When sodium silver mercury oxide (NaAgHgO2) (space group I4mm) (pressurized to 7.5 GPa) is calculated with DFT-PBE, the calculated Eg is 0.00 eV.
When SnCd3Se2Te2 (space group Pm) (on the lattice of SnGe3Se2Te2) is calculated with DFT (LDA), the density of states within about 0.2 eV of the Fermi energy is 0.255 states/eV per atom.
When ZnO (P63mc) is measured, the volume is 11.90 Å³/atom (293 K, diffraction). We ran DFT-PBEsol on zinc-blende ZnO and found that its volume per atom is 11.8 Å^3/atom.
When hexagonal Ta2N (space group P-31m) (uniaxial strain ∥ [0001]: +2.4%) is calculated with DFT-PBE, the density of states within about 0.2 eV of the Fermi energy is 0.367 states/eV per atom and the uniaxial stress (tension positive) is 7.655 GPa.
We ran DFT-PBE on WSiC2 (space group P63mc) (-1% biaxial strain in the (0001) plane) and found that its strain along the (0001) plane normal is 0.487 %.
When HgZnS2 (space group P63mc) is calculated with DFT-PBEsol, the Debye temperature derived from elastic moduli is 228.3 K.
When Sn2GeSi (space group R3m) is calculated with DFT (LDA), the volume per atom is 26.9 Å^3/atom.
Measurements on unstrained BaO2 (I4/mmm) find a volume of 16.52 Å³/atom (diffraction). When tetragonal BaO2 (uniaxial strain ∥ [110]: +3%) is calculated with DFT-PBE, the volume per atom is 17.2 Å^3/atom.
We ran SevenNet-l3i5+D3(BJ) (machine-learned potential) on SrCaPb2O6 (space group P4/mmm) (remark: without LO-TO splitting) and found that its highest-frequency Γ mode without LO–TO splitting is 643 cm^-1.
We ran RPBE on Mg2TiSiO6 (space group R3) (pressurized to 9 GPa) and found that its volume per atom is 9.6 Å^3/atom.
We ran DFT-PBE on VW2Ge3Si3 (space group Cm) and found that its density of states within about 0.2 eV of the Fermi energy is 0.328 states/eV per atom.
We ran DFT-PBE on Si3GeSn2 (space group I-4m2) (pressurized to 1 GPa) and found that its volume per atom is 25.5 Å^3/atom.
When PbCrO3 (space group Pm-3m) is calculated with PBEsol+U (remark: not the ground state), the total magnetic moment per atom is 0.40 μB/atom.
When strontium titanium ruthenium oxide (Sr2TiRuO6) (space group P4/mbm) is calculated with DFT-PBE, the calculated Eg is 0.00 eV.
When indium aluminum phosphide (In3AlP4) (space group P-43m) ((001) plane strained biaxially by +2.4%, remaining dimensions unchanged) is calculated with DFT-PBE, the CBM effective mass is 0.06 m0.
Measurements on Ni (Fm-3m) find a saturation moment per atom of 0.6 μB (bulk). When fcc Ni is calculated with DFT (LDA), the total magnetic moment per atom is 0.58 μB/atom.
When Ti2Ag intermetallic (space group I4/mmm) (uniaxial strain ∥ [110]: +3%) is calculated with DFT-PBEsol, the density of states within about 0.2 eV of the Fermi energy is 0.622 states/eV per atom, the average Fermi velocity is 3.576 10⁵ m/s, the energy relative to the unstrained structure is 3.012 meV per atom and the uniaxial stress (tension positive) is 2.159 GPa.
When strontium gold manganese arsenide (SrAuMnAs2) (space group I-4m2) is calculated with DFT-PBEsol, the volume per atom is 21.0 Å^3/atom.
We ran rigid-ion Morse (force field) on akimotoite (MgSiO3) (uniaxial strain ∥ [0001]: +2%) and found that its lowest q = 0 optical phonon frequency ν_opt (minus sign if imaginary) is 183.0 cm^-1.
When Ga2InBAs4 (space group Pm) (+3.6% biaxial strain in the (001) plane, other dimensions held) is calculated with SevenNet-l3i5 (machine-learned potential), the energy relative to the unstrained structure is 20.28 meV per atom and the mean biaxial stress (tension positive) is 3.775 GPa.
When Al2Ru intermetallic (space group Fm-3m) is calculated with BLYP (remark: without LO-TO splitting), the highest-frequency Γ mode without LO–TO splitting is 288 cm^-1.
We ran DFT-PBE on tetragonal MoO2 (initial structure: P21/c) and found that its total magnetic moment per atom is 0.67 μB/atom.
When Ni3Au2Ag3Sn4 intermetallic (space group P2/m) is calculated with SevenNet-0 (machine-learned potential), the incompressibility is 81 GPa.
When RuIr4Co3 intermetallic (space group P2) is calculated with DFT-PBE, the total magnetic moment per atom is 0.59 μB/atom.